Simulation summary

| Compound | Space group | Theory | Remark | Volume per atom [A^3/atom] | experiment |
|---|---|---|---|---|---|
| TaMn2 | P63/mmc | SCAN | - | 13.9 | volume 13.26 Å³/atom (diffraction) |
| silver pyrovanadate (Ag<sub>4</sub>V<sub>2</sub>O<sub>7</sub>) | Pbca | DFT (LDA) | it relaxed far from the starting structure | 12.7 | - |